Formula; Space group; Case; Method; Remark; Result; experiment
Ge1 Mn2 Se4; I-42m, No. 121; -; PET-OMat-S (machine-learned potential); doubtful: it relaxed to a cell whose proportions differ from the given one's by over 8%; K_0 30 GPa; -
PX-phase PbTiO3; I4/m; at 5 GPa; GW (G0W0 from r²SCAN); -; calculated min. direct gap 3.909 eV; -
Mn5B2; C2/c; +2% uniaxial strain along [010]; DFT (PBEsol); -; "electronic DOS in a window of about ±0.4 eV centered on the Fermi energy 1.083 states/eV per atom; spin polarization P close to the Fermi level 8.42 %; maximum local spin moment 1.075 Bohr magnetons; strain energy E_s 2.985 meV/atom; uniaxial normal stress (compression negative) 5.299 GPa"; -
Al1 Se2; P1, No. 1; -; HSE06 hybrid DFT; -; "calculated min. direct gap 2.138 eV; Voigt–Reuss–Hill shear modulus 13.06 GPa; isotropic Young's modulus in the Voigt–Reuss–Hill (VRH) scheme 31.47 GPa; ν_VRH 0.205; longitudinal acoustic velocity (polycrystalline average) 3.010 km s⁻¹; aggregate shear-wave velocity V_S 1.833 km s⁻¹"; -
Ni3 Pt5; I-4m2, No. 119; -; DFT (PBEsol); -; formation energy -0.05 eV per atom; -
Sc2CF2; R-3m; -; DFT-LDA; -; conduction-band effective mass 0.62 m_e; -
Ti3C2Si MAX phase; -; +3% biaxial strain in the (10-10) plane; HSE06 hybrid DFT; -; volume 12.4 Å3/atom; unstrained Ti3C2Si (P63/mmc): volume = 12.06 Å³/atom (diffraction)
MoSe2 (molybdenum(IV) selenide); P-6m2, No. 187; -; rev-vdW-DF2; -; volume 22.4 Å3/atom; -
Co2 Ni1 Ru3; Amm2, No. 38; +4.5% biaxial strain in the (100) plane; r2SCAN meta-GGA; -; "electronic DOS in a window of about ±0.2 eV centered on the Fermi energy 1.081 states/eV per atom; spin polarization P close to the Fermi level -7.75 %; maximum local spin moment 1.920 Bohr magnetons; strain energy E_s 60.77 meV/atom; average of the two in-plane principal stresses (tension taken as positive) 15.79 GPa"; -
Ga1 Ru4 Sc2 Tl1; P4/mmm, No. 123; -; PET-MAD-S 1.6 (machine-learned potential); -; volume 15.8 Å3/atom; -
Co1 Pd3 Y2; R-3m, No. 166; -; DFT-LDA; -; calculated band gap 0.00 eV; -
Fe2PtPdNi4; P4/mmm; -; DFT-LDA; without LO-TO splitting; maximum zone-center phonon frequency (no LO-TO splitting) 264 cm^-1; -
Ca4SnSiO8; Cmmm; -; rigid-ion Morse (force field); -; volume 12.2 Å3/atom; -
Co2 Pt2 Rh1; C2/m, No. 12; -; SCAN+rVV10; -; magnetic moment per atom 1.04 μB per atom; -
Sn4S2Se5Te; P3m1; -; optPBE-vdW; -; calculated band gap 0.00 eV; -
ordered Ge2.5Si0.5C2; Cm, No. 8; -; r2SCAN meta-GGA; -; electronic DOS in a window of about ±0.2 eV centered on the Fermi energy 0.185 states/eV per atom; -
alpha-dititanium trioxide; -; +3% uniaxial strain along [1-100]; r2SCAN meta-GGA; -; "unit-cell parameter a 5.211 Å; lattice parameter c 13.62 Å; crystallographic density D_x 4.555 g/cm³; average nearest-neighbor distance 2.016 Å; shortest O–X distance (X in the first shell) 2.011 Å; distance from oxygen to the furthest atom in its first coordination sphere 2.086 Å"; "unstrained Ti2O3 (R-3c): a = 5.126, c = 13.878 Å (diffraction); unstrained Ti2O3 (hexagonal, R-3c): density = 4.6 g/cm³ (theoretical density)"
C1 Ge2 Si1; R-3m, No. 166; at 0.5 GPa; GFN1-xTB (tight binding); -; volume 18.8 Å3/atom; -
Co1 Ni3 Pt2 Si6; P4mm, No. 99; +0.5% uniaxial strain along [110]; MACE-MPA-0 (machine-learned potential); -; volume 12.7 Å3/atom; -
Cu2 O4 Sr1; I41/a, No. 88; -; vdW-DF-cx; doubtful: it includes the strain energy of another functional's geometry; formation energy -1.47 eV per atom; -
Ag1 Ba1 Na1 Se2; Cmme, No. 67; -; DFT (PBEsol); -; Debye temperature from elastic constants 197.2 K; -
chalcopyrite silver indium disulfide; -; +2.25% biaxial strain in the (001) plane; MGGAC; -; calculated min. direct gap 1.294 eV; unstrained AgInS2 (tetragonal chalcopyrite, I-42d): band gap = 1.87 eV
SrPt2SnGe; P4/nmm; -; PET-OMAD-S (machine-learned potential); -; volume 20.8 Å3/atom; -
Br6 Cs2 Np1; Fm-3m, No. 225; -; sX-LDA; -; magnetic moment per atom 0.33 μB per atom; -
Pd2 Sb1 Sc1; P63/mmc, No. 194; -; PET-OMat-S (machine-learned potential); -; "Voigt–Reuss–Hill shear modulus 30.79 GPa; isotropic Young's modulus in the Voigt–Reuss–Hill (VRH) scheme 84.70 GPa; E − E(Fm-3m) 14.31 meV/atom; ν_VRH 0.376; longitudinal acoustic velocity (polycrystalline average) 4.317 km s⁻¹; aggregate shear-wave velocity V_S 1.928 km s⁻¹"; -
Ca1 Se5 Sn4; R-3m, No. 166; +3.6% shear strain between [0001] and [11-20]; HSE06 hybrid DFT; -; "average nearest-neighbor distance 2.957 Å; shortest Ca–X distance (X in the first shell) 2.933 Å; distance from calcium to the furthest atom in its first coordination sphere 3.039 Å"; -
Br6 I3 K1 Rb2; C2/m, No. 12; -; HSE06 hybrid DFT; -; "crystallographic density D_x 3.766 g/cm³; average nearest-neighbor distance 2.944 Å; unit-cell parameter a 17.77 Å; unit cell dimension b 6.539 Å; lattice parameter c 8.545 Å; lattice angle β of the conventional cell 108.1 °"; -
Ba2 O22 Ti13; Cmce, No. 64; -; AM05; doubtful: it includes the strain energy of another functional's geometry; formation energy -3.10 eV per atom; -
Ca1 Mg2 Mn1 Se4; Fmmm, No. 69; -; r2SCAN meta-GGA; -; volume 21.9 Å3/atom; -
Co4 Pd4 Pt1 Ru4; I4/m, No. 87; -; r2SCAN meta-GGA; doubtful; volume 13.6 Å3/atom; -
Cd3 Hg2 S3 Se2; Imm2, No. 44; -; HSE06 hybrid DFT; -; calculated band gap 1.08 eV; -
Cr2Ir2CoNi; Pm; -; vdW-DF2; -; volume 13.1 Å3/atom; -